PBE run on rhombohedral Ga₂In₃Sb₄As (R3m) finished: density = 5.316 g/cm³, mean distance to the nearest neighbour = 2.723 Å, lattice constant a = 4.518 Å, lattice constant c = 55.44 Å, mean distance from the Sb site to its 4 nearest neighbours = 2.803 Å
PBEsol run on orthorhombic HfZr₃Se₈ (hafnium zirconium selenide) (Cmmm) finished: density = 6.554 g/cm³, mean distance to the nearest neighbour = 2.803 Å, lattice constant a = 9.184 Å, lattice constant b = 13.04 Å, lattice constant c = 4.587 Å, mean distance from the Se site to its 4 nearest neighbours = 2.815 Å
PBEsol run on orthorhombic Sn₃Mg₂S₄Se (Imm2) finished: density = 4.615 g/cm³, mean distance to the nearest neighbour = 2.701 Å, lattice constant a = 3.896 Å, lattice constant b = 5.668 Å, lattice constant c = 19.94 Å, mean distance from the Sn site to its 6 nearest neighbours = 2.863 Å
PBEsol run on cubic FeNi intermetallic (Pm3̄m) finished: density = 8.599 g/cm³, mean distance to the nearest neighbour = 2.431 Å, lattice constant a = 2.807 Å, shortest distance from Ni to another atom = 2.431 Å; vs experiment: FeNi (tetrataenite, P4/mmm): density = 8.275 g/cm³ (calculated from cell)
PBE+D3(BJ) run on CdI2-type HfS₂ finished: density = 6.241 g/cm³, mean distance to the nearest neighbour = 2.536 Å, lattice constant a = 3.598 Å, lattice constant c = 5.758 Å, mean distance from the Hf site to its 6 nearest neighbours = 2.536 Å; vs experiment: density = 6.03 g/cm³ (hexagonal, theoretical density), a = 3.635, c = 5.856 Å
PBE run on orthorhombic SrAl₂HfO₆ (strontium aluminum hafnium oxide) (Imm2) finished: density = 6.475 g/cm³, mean distance to the nearest neighbour = 1.976 Å, lattice constant a = 5.384 Å, lattice constant b = 7.528 Å, lattice constant c = 5.265 Å, mean distance from the Hf site to its 5 nearest neighbours = 2.124 Å
PBEsol run on Pb2GeSi (R3m) finished: density = 7.028 g/cm³, mean distance to the nearest neighbour = 2.690 Å, lattice constant a = 4.417 Å, lattice constant c = 21.61 Å, mean distance from the Pb site to its 4 nearest neighbours = 2.704 Å
r2SCAN run on cubic Zn₃P₂ (zinc phosphide) (Pn3̄m) finished: density = 4.760 g/cm³, mean distance to the nearest neighbour = 2.445 Å, lattice constant a = 5.647 Å, mean distance from the P site to its 6 nearest neighbours = 2.445 Å; vs experiment: Zn3P2 (tetragonal D5_9 type, P42/nmc): density = 4.55 g/cm³
PBE run on hexagonal close-packed Nb finished: density = 8.314 g/cm³, mean distance to the nearest neighbour = 2.862 Å, lattice constant a = 2.862 Å, lattice constant c = 5.231 Å, shortest distance from Nb to another atom = 2.862 Å; vs experiment: Nb (bc cubic, Im-3m): density = 8.57 g/cm³ (293 K)
LDA run on B1 LiF finished: density = 2.899 g/cm³, mean distance to the nearest neighbour = 1.951 Å, lattice constant a = 3.902 Å, mean distance from the Li site to its 6 nearest neighbours = 1.951 Å; vs experiment: density = 2.64 g/cm³ (cubic, 298 K), a = 4.027 Å
PBEsol run on InBSb2 (P3m1) finished: density = 6.054 g/cm³, mean distance to the nearest neighbour = 2.429 Å, lattice constant a = 4.047 Å, lattice constant c = 7.139 Å, mean distance from the B site to its 4 nearest neighbours = 2.392 Å
PBE+D3(BJ) run on monoclinic SnNb₃S₆Se₂ (Pm) finished: density = 5.060 g/cm³, mean distance to the nearest neighbour = 2.485 Å, lattice constant a = 5.977 Å, lattice constant b = 3.418 Å, lattice constant c = 12.05 Å, β of the conventional cell = 94.61 °
PBEsol run on cubic CuRh₂O₄ (copper rhodium oxide) (Fd3̄m), (001) plane strained biaxially by -0.5% finished: density = 7.189 g/cm³, mean distance to the nearest neighbour = 2.014 Å, shortest distance from Cu to its first shell of neighbours = 2.005 Å, longest distance from Cu to its first shell of neighbours = 2.005 Å, strain normal to the (001) plane = 0.874 %
PBEsol run on monoclinic RuIrCu₄Al₆ intermetallic (P2/m) finished: density = 7.012 g/cm³, mean distance to the nearest neighbour = 2.495 Å, lattice constant a = 4.978 Å, lattice constant b = 4.695 Å, lattice constant c = 7.187 Å, β of the conventional cell = 90.02 °
PBEsol run on monoclinic ZnSiO₃ (Cm) finished: density = 4.721 g/cm³, mean distance to the nearest neighbour = 1.742 Å, lattice constant a = 11.94 Å, lattice constant b = 2.812 Å, lattice constant c = 6.214 Å, β of the conventional cell = 107.4 °; vs experiment: ZnSiO3 (ilmenite, R-3): density = 5.253 g/cm³ (X-ray density, powder X-ray diffraction)
PBEsol run on monoclinic Nb₂W₂GeSi₇ (Pm) finished: density = 8.073 g/cm³, mean distance to the nearest neighbour = 2.631 Å, lattice constant a = 4.621 Å, lattice constant b = 4.591 Å, lattice constant c = 7.976 Å, β of the conventional cell = 90.51 °
PBE run on tetragonal Bi₂DyO₄I (P4/mmm) finished: density = 8.408 g/cm³, mean distance to the nearest neighbour = 2.459 Å, lattice constant a = 3.951 Å, lattice constant c = 9.757 Å, mean distance from the I site to its 20 nearest neighbours = 3.863 Å; vs experiment: a = 3.906, c = 9.562 Å (diffraction)
PBEsol run on Cd4S3Se (P3m1) finished: density = 5.059 g/cm³, mean distance to the nearest neighbour = 2.539 Å, lattice constant a = 4.171 Å, lattice constant c = 13.61 Å, mean distance from the Cd site to its 4 nearest neighbours = 2.554 Å
PBEsol run on monoclinic In₂GeO₂ (C2/c) finished: density = 5.888 g/cm³, mean distance to the nearest neighbour = 2.110 Å, lattice constant a = 8.383 Å, lattice constant b = 9.995 Å, lattice constant c = 5.401 Å, β of the conventional cell = 123.6 °
PBEsol run on tetragonal WVO₄ (tungsten vanadium oxide) (I4̄m2) finished: density = 8.083 g/cm³, mean distance to the nearest neighbour = 1.934 Å, lattice constant a = 3.869 Å, lattice constant c = 8.202 Å, mean distance from the W site to its 6 nearest neighbours = 1.967 Å
PBEsol run on Pb2HgCl6 (I4/mmm) finished: density = 5.715 g/cm³, mean distance to the nearest neighbour = 2.718 Å, lattice constant a = 5.345 Å, lattice constant c = 16.84 Å, mean distance from the Cl site to its first shell of neighbours = 2.971 Å
rev-vdW-DF2 run on monoclinic PbZnS₂ (lead zinc sulfide) (Cm) finished: density = 5.664 g/cm³, mean distance to the nearest neighbour = 2.432 Å, lattice constant a = 12.99 Å, lattice constant b = 3.785 Å, lattice constant c = 4.019 Å, β of the conventional cell = 92.53 °
PBE run on AlMo₂C MAX phase finished: density = 7.172 g/cm³, mean distance to the nearest neighbour = 2.287 Å, lattice constant a = 3.025 Å, lattice constant c = 13.49 Å, mean distance from the Mo site to its 3 nearest neighbours = 2.120 Å
PBE run on cubic SrBaRu₂O₆ (strontium barium ruthenium oxide) (Fm3̄m), (001) plane strained biaxially by -1.5% finished: density = 6.887 g/cm³, mean distance to the nearest neighbour = 2.147 Å, shortest distance from Ru to its first shell of neighbours = 1.973 Å, longest distance from Ru to its first shell of neighbours = 2.025 Å, strain normal to the (001) plane = 1.109 %